Simulation summary

* Heusler Ag2LiSn in Fm-3m: r2SCAN meta-GGA volume 18.1 Å³/atom; vs experimental value: volume = 17.90 Å³/atom (293 K, diffraction)
* C54 Si2Ti, +1.5% biaxial strain parallel to (001): PET-OMAD-S (machine-learned potential) volume 14.1 Å³/atom; vs experimental value: unstrained Si2Ti (Fddd): volume = 14.14 Å³/atom (diffraction)
* C2SiTi in Cm, +0.8% biaxial strain parallel to (001): DFT (PBE) volume 12.0 Å³/atom
* RuNiAl2 in P4/mmm: PET-MAD-S 1.6 (machine-learned potential) volume 12.6 Å³/atom
* 4H-SnSe2 in P63mc: r2SCAN+D3(BJ) volume 26.2 Å³/atom; vs experimental value: SnSe2 (P-3m1): volume = 25.74 Å³/atom (diffraction)
* AgOSeY in R3m, at 4 GPa: DFT (PBE) volume 18.2 Å³/atom
* Ag6Mo in Fm-3m, -0.5% uniaxial deformation along [111]: EAM (force field) volume 19.0 Å³/atom
* In2Ga3AsN4 in P1: PET-MAD-S 1.6 (machine-learned potential) volume 14.8 Å³/atom